First-principles data

We ran r2SCAN on K3ClF6 (space group P21/c) and found that its electron density of states mass is 28 m_e, its effective density of conduction states at 300 K is 3.8e+21 per cm³, its distance to the next conduction band is 0.00 eV, its hole mass is 34 m_e, its hole density of states mass is 19 m_e and its effective density of valence states at 300 K is 2.1e+21 per cm³.
When CdSrCl4 (space group I41/a) is calculated with r2SCAN+rVV10, the electron density of states mass is 0.47 m_e, the effective density of conduction states at 300 K is 8e+18 per cm³, the distance to the next conduction band is 1.21 eV, the hole mass is 5.6 m_e, the hole density of states mass is 12 m_e and the effective density of valence states at 300 K is 1.1e+21 per cm³.
We ran r2SCAN on CoSb3 (space group Im-3) and found that its electron density of states mass is 1.1 m_e, its effective density of conduction states at 300 K is 3e+19 per cm³, its distance to the next conduction band is 0.00 eV, its hole mass is 0.13 m_e, its hole density of states mass is 0.11 m_e and its effective density of valence states at 300 K is 9.4e+17 per cm³. Experimentally, it has a hole mass of 0.095 m_e (single crystal, de Haas-van Alphen and Shubnikov-de Haas oscillations).
We ran r2SCAN on Cr2CaSr4O6S2 (space group P-4m2) and found that its electron density of states mass is 3.3 m_e, its effective density of conduction states at 300 K is 1.5e+20 per cm³, its distance to the next conduction band of its spin is 0.01 eV, its hole mass is 4.0 m_e, its hole density of states mass is 6.1 m_e and its effective density of valence states at 300 K is 3.7e+20 per cm³.